Computed values

Crystal; Symmetry; Functional; Remark; Result; experiment
diamond-cubic Ge; Fd-3m; rSCAN; -; "shear modulus (Hill average) 54.61 GPa; Young's modulus (Hill average) 130.7 GPa; elastic constant C11 126.1 GPa; elastic constant C12 44.83 GPa; elastic constant C44 66.56 GPa"; shear modulus 53.82 GPa (cubic, 298 K), Young's modulus 131.6 GPa (isotropic aggregate from single-crystal data), C11 124 GPa (diamond, 298 K, ultrasound), C12 48 GPa (cubic, single crystal, 298 K), C44 67.1 GPa (single crystal, 298 K)
CoNiCu2; Imm2; SevenNet-0 (machine-learned potential); -; "shear modulus (Hill average) 54.74 GPa; Young's modulus (Hill average) 146.9 GPa; Poisson's ratio (Hill average) 0.342; longitudinal speed of sound in a polycrystal 5.033 km/s; transverse speed of sound in a polycrystal 2.468 km/s; elastic Debye temperature 367.7 K"; -
CaMoTe2Cl; I-4m2; PET-OMat-S (machine-learned potential); doubtful: it relaxed to a cell whose proportions differ from the given one's by over 8%; "shear modulus (Hill average) 7.62 GPa; Young's modulus (Hill average) 20.93 GPa; elastic constant C11 27.39 GPa; elastic constant C12 17.77 GPa; elastic constant C13 29.48 GPa; elastic constant C33 91.39 GPa"; -
wurtzite InN; P63mc; PET-OMat-S (machine-learned potential); -; "shear modulus (Hill average) 55.64 GPa; Young's modulus (Hill average) 144.4 GPa; elastic constant C11 198.5 GPa; elastic constant C12 84.22 GPa; elastic constant C13 76.80 GPa; elastic constant C33 198.6 GPa"; "C12 104 GPa (298 K); InN (P63mc): C11 225 GPa (film, grazing-incidence inelastic x-ray scattering), C13 108 GPa (film, grazing-incidence inelastic x-ray scattering), C33 265 GPa (film, grazing-incidence inelastic x-ray scattering)"
zinc-blende GaP; F-43m; GGA-PBEsol; -; "shear modulus (Hill average) 53.54 GPa; Young's modulus (Hill average) 132.8 GPa; energy relative to the Pa-3 structure -144.4 meV/atom; Poisson's ratio (Hill average) 0.241; Vickers hardness (empirical estimate) 8.084 GPa"; shear modulus 58 GPa (zincblende, isotropic polycrystal average), Young's modulus 140 GPa, Poisson's ratio 0.307 (zincblende), hardness 940 kgf/mm² (zincblende)
Al2ScInN4; R3m; PET-MAD-S 1.6+D3(BJ) (machine-learned potential); -; "shear modulus (Hill average) 150.7 GPa; Young's modulus (Hill average) 372.4 GPa; elastic constant C11 460.1 GPa; elastic constant C12 153.4 GPa; elastic constant C13 90.10 GPa; elastic constant C33 524.6 GPa"; -
L12 Pt3In; Pm-3m; CHGNet 0.3.0 (machine-learned potential); -; "shear modulus (Hill average) 19.58 GPa; Young's modulus (Hill average) 56.73 GPa; elastic constant C11 198.0 GPa; elastic constant C12 177.4 GPa; elastic constant C44 30.07 GPa; Poisson's ratio (Hill average) 0.449"; -
MgZn2S3; P3m1; MACE-MPA-0 (machine-learned potential); -; "shear modulus (Hill average) 25.55 GPa; Young's modulus (Hill average) 67.74 GPa; elastic constant C11 107.5 GPa; elastic constant C12 46.96 GPa; elastic constant C13 38.90 GPa; elastic constant C33 119.0 GPa"; -